Y2Al5BN8 (space group P3m1) was studied in SevenNet-0 (machine-learned potential) (remark: without LO-TO splitting), where its highest phonon wavenumber at q = 0 (without LO–TO splitting) equals 1128 cm^-1. Within SevenNet-l3i5 (machine-learned potential), SnS (space group Pnma) (-1% uniaxial strain along [001]) (remark: without LO-TO splitting) is found to have a highest phonon wavenumber at q = 0 (without LO–TO splitting) of 263 cm^-1. Within PET-OMAD-S (machine-learned potential), Pd3Cd3P2 (space group Pm) (remark: without LO-TO splitting) is found to have a highest phonon wavenumber at q = 0 (without LO–TO splitting) of 364 cm^-1. lead(II) selenide (space group No. 225) (in the PbS lattice) was studied in MS2 (remark: without LO-TO splitting), where its highest phonon wavenumber at q = 0 (without LO–TO splitting) equals 95 cm^-1. Experiment gives unstrained PbSe (NaCl type, Fm-3m) a zone-centre TO phonon of 44 cm⁻¹ (77 K). Ga4P3As (space group No. 115) (-2.4% biaxial (001) strain at constant perpendicular cell length) was studied in GFN1-xTB (tight binding) (remark: without LO-TO splitting), where its highest phonon wavenumber at q = 0 (without LO–TO splitting) equals 364 cm^-1. bismuth oxyselenide (space group No. 139) (under uniaxial strain of -0.8% in the [001] direction) was studied in DFT (PBEsol) (remark: without LO-TO splitting), where its highest phonon wavenumber at q = 0 (without LO–TO splitting) equals 433 cm^-1. Within DFT (PBEsol), caesium peroxide (space group No. 71) (under uniaxial strain of +1% in the [001] direction) (remark: without LO-TO splitting) is found to have a highest phonon wavenumber at q = 0 (without LO–TO splitting) of 836 cm^-1. Experimentally, unstrained CsO (Immm) has a highest zone-centre phonon of 742 cm⁻¹ (by Raman scattering). Within PET-OMAD-S (machine-learned potential), SnGe (space group No. 12) (biaxially strained by +0.75% in the (001) plane) (remark: without LO-TO splitting) is found to have a highest phonon wavenumber at q = 0 (without LO–TO splitting) of 157 cm^-1. Within PET-OMat-S (machine-learned potential), HfTiN2 (space group No. 187) (remark: without LO-TO splitting) is found to have a highest phonon wavenumber at q = 0 (without LO–TO splitting) of 569 cm^-1. Within DFT (PBEsol), Ga4InN5 (space group No. 166) (remark: without LO-TO splitting) is found to have a highest phonon wavenumber at q = 0 (without LO–TO splitting) of 622 cm^-1. Within SevenNet-l3i5+D3(BJ) (machine-learned potential), BaCaTi2O6 (space group No. 44) (remark: without LO-TO splitting) is found to have a highest phonon wavenumber at q = 0 (without LO–TO splitting) of 784 cm^-1. Within SevenNet-l3i5+D3(BJ) (machine-learned potential), lanthanum yttriate (space group No. 156) (biaxially strained by -0.5% in the (10-10) plane) (remark: without LO-TO splitting) is found to have a highest phonon wavenumber at q = 0 (without LO–TO splitting) of 485 cm^-1. MgCdSTe (space group No. 156) (biaxially strained by +2% in the (0001) plane) was studied in PET-OMAD-S (machine-learned potential) (remark: without LO-TO splitting), where its highest phonon wavenumber at q = 0 (without LO–TO splitting) equals 334 cm^-1. InAlPSb (space group No. 25) (under uniaxial strain of +1.2% in the [001] direction) was studied in PBEsol+D3(BJ) (remark: without LO-TO splitting), where its highest phonon wavenumber at q = 0 (without LO–TO splitting) equals 393 cm^-1. Ca3Fe2O6 (space group I4/mmm) was studied in rigid-ion Morse (force field) (remark: without LO-TO splitting), where its highest phonon wavenumber at q = 0 (without LO–TO splitting) equals 713 cm^-1. Within Stillinger-Weber (force field), a 2D form of MoSSe (strained +1% along both in-plane axes) (remark: without LO-TO splitting) is found to have a highest phonon wavenumber at q = 0 (without LO–TO splitting) of 490 cm^-1.